MACE-MPA-0 (machine-learned potential) gives rhombohedral Au3Cu2 [R-3m] a ΔEf of 0.04 eV/atom.
DFT-HSE06 predicts that orthorhombic LaGaAsBi [C2221] (pressurized to 2 GPa) (remark: doubtful: the k-mesh, or the interpolation on it, may be too coarse) has a density of states N(E) averaged over approximately EF ± 0.2 eV of 0.016 states/eV per atom.
vdW-DF-cx gives Cl [Cmce] (at 6 GPa) a volume of 19.7 Å³/atom. Experimentally, Cl (Cmce) at ambient pressure has a volume of 29.12 Å³/atom (160 K, diffraction).
DFT-PBEsol gives rhombohedral In2Ga2Al3Sb7 [R3m] a D_calc of 5.048 g/cm^3, a mean nearest-neighbor separation of 2.680 Å, a unit-cell parameter a of 4.421 Å, a cell parameter along the c axis of 75.92 Å and an average distance from the Sb site to its 4 nearest neighbors of 2.710 Å.
r2SCAN+D3(BJ) gives triclinic C6H10Cl4N4Pd [P-1] a volume of 12.3 Å³/atom.
rVV10 gives monoclinic C6F4I2 [P21/c] a ΔEf of -0.61 eV/atom.
DFT-r2SCAN gives triclinic ScGaNb2O8 [P-1] (under biaxial strain of +4.5% in the (010) plane) an effective mass of electrons of 2.57 m0.
mBEEF predicts that trigonal Bi2Te3 [P-3m1] (under biaxial strain of -2% in the (0001) plane) has an orientationally averaged effective hole mass (harmonic average) of 0.431 m0. Measurements on unstrained Bi2Te3 (R-3m) find a hole mass of 0.2 m_e (300 K).
DFT-PBEsol predicts that monoclinic Sb4SSe5 [C2/m] has a volume of 27.3 Å³/atom.
PET-OMat-S (machine-learned potential) predicts that tetragonal NbCr6Mo [P4/mmm] has a volume of 13.0 Å³/atom.
DFT-HSE06 predicts that Y2Ga4AlBN8 [Amm2] has a calculated minimum direct band gap of 2.890 eV and a median photon energy hν for optical transitions of 7.718 eV.
HSE06@PBE gives rhombohedral ZnHfS3 [R-3] (pressurized to 6 GPa) a calculated minimum direct band gap of 2.644 eV.
RPA@r2SCAN predicts that cubic ScNbCo4 [F-43m] has a ΔEf of -0.17 eV/atom.
DFT-r2SCAN predicts that CrPt6In [P4/mmm] has a density of states N(E) averaged over approximately EF ± 0.2 eV of 1.078 states/eV per atom, a spin polarization P close to the Fermi level of 42.35 % and a highest spin moment of any atom of 3.171 Bohr magnetons.
DFT-HSE06 gives cubic Ta6InBi [Pm-3] a density of states N(E) averaged over approximately EF ± 0.2 eV of 0.658 states/eV per atom.
r2SCAN+D3(BJ) predicts that orthorhombic C2H10N2O5 [P21212] has a ΔEf of -0.87 eV/atom.